Simulation summary

r2SCAN+D3(BJ)-ATM gives the (100) surface of YTaN2O in Pnma (8.5 Å film) a valence band maximum below the vacuum level of 5.4 eV. r2SCAN+D3(BJ) predicts that the (001) orthorhombic zinc oxide surface in Pnma, orthorhombic (thickness t = 5.2 Å) has a valence band maximum below the vacuum level of 5.4 eV. Experimentally, ZnO (P63mc) has an ionisation energy of 7.7 eV (hole-blocking layer, quoted as HOMO level). HISS gives the (100) surface plane of monoclinic yttrium iron fluoride (YFeF<sub>6</sub>) in C2/m, monoclinic (thickness t = 13.1 Å) (remark: doubtful: it includes the strain energy of another functional's geometry) a specific surface energy of 1.0 J/m^2. MACE-MPA-0 (machine-learned potential) gives rhombohedral PTeY<sub>2</sub> in R-3m, rhombohedral an E<sub>f</sub> of -1.6 eV per atom. LDA predicts that a neutral Al-on-Ga antisite (site 4 of 5) in Ga5AlSb6 in Pm (24-atom cell, from the pure elements) (remark: doubtful: it includes the strain energy of another functional's geometry) has a formation enthalpy of -0.1 eV. r2SCAN gives the (110) cubic intermetallic TiNb surface in Pm-3m, cubic (thickness t = 13.7 Å) a specific surface energy of 2.0 J/m^2. HSE06 predicts that Cd2Zn2Se3Te in Pm has a calculated largest gap near E<sub>F</sub> of 1.319 eV and a calculated ε(lowest unoccupied) − ε(highest occupied) of 1.319 eV. PBEsol predicts that the (100) surface of Rh4NiZn in C2/m (13.0 Å film) has a specific surface energy of 2.0 J/m^2. r2SCAN gives a neutral native As interstitial (As<sub>i</sub>) in monoclinic AsGa<sub>2</sub>In<sub>2</sub>Sb<sub>3</sub> in Pm, monoclinic (supercell of 32 atoms) a maximum host-atom displacement Δr<sub>max</sub> of 1.326 Å. HSE06 predicts that monoclinic intermetallic Co<sub>8</sub>Pt<sub>3</sub> in C2/m, monoclinic has a density of states within about 0.4 eV of the Fermi energy of 0.316 states/eV per atom and a spin polarization ratio near the Fermi energy of -34.62 %. rMS-RPBEl gives a neutral Ni vacancy (VNi) (12-fold site) in hexagonal hafnium nickel silicide (HfNi<sub>6</sub>Si<sub>4</sub>) in P-6m2, hexagonal (relative to the pure elements, supercell of 33 atoms) (remark: doubtful: it includes the strain energy of another functional's geometry) a formation enthalpy of 1.6 eV. r2SCAN predicts that monoclinic technetium platinum oxide (TcPtO<sub>4</sub>) in P2<sub>1</sub>/c, monoclinic has a theoretical density of 9.092 g/cm^3, a mean NN distance of 1.944 Å, a cell parameter a of 5.556 Å, a b-axis length of 4.499 Å, a lattice parameter c of 5.578 Å and a conventional unit cell angle β of 110.7 deg. BLYP gives tetragonal intermetallic PuIn in P4/mmm, tetragonal (remark: doubtful: it includes the strain energy of another functional's geometry) an E<sub>f</sub> of -0.2 eV per atom. PET-MAD-S 1.6 (machine-learned potential) predicts that rhombohedral intermetallic CaMgAu<sub>2</sub> in R-3m, rhombohedral has a mean atomic volume of 22 Å^3/atom. r2SCAN gives cubic tellurium in Pm-3m, cubic a mean atomic volume of 32 Å^3/atom. Measurements on Te (P3121) find a volume of 34.00 Å³/atom (diffraction). BEEF-vdW gives Nb2NiSi2 in C2/m a density of states within about 0.4 eV of the Fermi energy of 0.364 states/eV per atom. HSE06 gives Ge replacing Al (Ge<sub>Al</sub>) (next to 7 Al, 3 Ir and 1 V) in orthorhombic intermetallic VIr<sub>2</sub>Al<sub>8</sub> in Immm, orthorhombic (1 out of 32) an energy of substitution of 0.8 eV. r2SCAN gives a (110)-oriented film of intermetallic HfPtNiIn (around 9 Å in thickness) a density of states within about 0.2 eV of the Fermi energy of 0.615 states/eV per atom. SevenNet-l3i5 (machine-learned potential) gives the (11-20) trigonal intermetallic IrCo<sub>4</sub>Ag<sub>3</sub> surface in P3m1, trigonal (thickness t = 6.7 Å) a specific surface energy of 1.6 J/m^2. PBEsol gives the (100) surface of MgCd2S2Se in Imm2 (8.3 Å film) a valence band maximum below the vacuum level of 6.1 eV. LDA gives the (100) orthorhombic intermetallic CaYIr<sub>2</sub>Ga surface in Imm2, orthorhombic (thickness t = 10.1 Å) (remark: doubtful: it includes the strain energy of another functional's geometry) a specific surface energy of 1.7 J/m^2. r2SCAN predicts that the (110) surface of RuNi3Al4 in P4/mmm (10.4 Å film) has a work function φ of 4.8 eV. optB88-vdW predicts that a neutral P-on-Ga antisite (next to 2 As and 2 Sb) in Ga6PAs2Sb3 in Cm (36-atom cell, from the pure elements) (remark: doubtful: it includes the strain energy of another functional's geometry) has a formation enthalpy of 1.9 eV. PBEsol gives monoclinic intermetallic Sc<sub>3</sub>CoRh<sub>2</sub>Pt<sub>6</sub> in C2/m, monoclinic a ΔH<sub>mix</sub> relative to ScRhPt<sub>2</sub> (P4/mmm) and ScCoPt<sub>2</sub> (P4/mmm) of 5.118 meV atom⁻¹, a Hill-averaged Poisson ratio of 0.281, a speed of sound (longitudinal, polycrystalline) of 4.955 km/s, a transverse sound velocity v<sub>t</sub> of the polycrystalline aggregate of 2.736 km/s and a Debye temperature (elastic) of 368.7 K. PBEsol predicts that a (100)-oriented film of intermetallic LaAuInGa<sub>2</sub> (~9 Å slab cut parallel to the {100} planes of the tetragonal parent structure) has a work function φ of 4.0 eV. MACE-MPA-0 (machine-learned potential) predicts that monoclinic intermetallic Ba<sub>2</sub>Sr<sub>3</sub>Ca<sub>4</sub> in C2/m, monoclinic has a lowest optical-branch frequency at the BZ center (negative for an imaginary mode) of 48.34 1/cm. HSE06 predicts that Y replacing Sc (YSc) in a sheet of scandium selenide (ScSe<sub>2</sub>) (1 out of 12) has an energy of substitution of -0.3 eV. r2SCAN predicts that W substituting for Ti in Heusler TiCo2Al in Fm-3m (1 in 8) has a density of states within about 0.4 eV of the Fermi energy of 0.332 states/eV per atom, a spin polarization ratio near the Fermi energy of 89.63 %, a total spin magnetic moment of the cell of 10 μ_B and a largest on-site spin moment of 0.949 μ_B. HSE06+BSE predicts that GaB3N4 in P-43m has a real part of the complex refractive index at 589 nm with excitonic effects of 2.216. HLE17 predicts that a neutral Al-on-C antisite (next to 1 Al and 3 W) in WAlC2 in P3m1 (36-atom cell) has a density of states within about 0.4 eV of the Fermi energy of 0.397 states/eV per atom. SCAN+rVV10 gives the (001) surface of Ta2WGe6 in C222 (13.4 Å film) (remark: doubtful: it includes the strain energy of another functional's geometry) a specific surface energy of 1.9 J/m^2. HSE06 predicts that a freestanding sheet of orthorhombic vanadium(III) oxychloride in Pmmn, orthorhombic (thickness of 2 layers) has a largest on-site spin moment of 1.879 μ_B.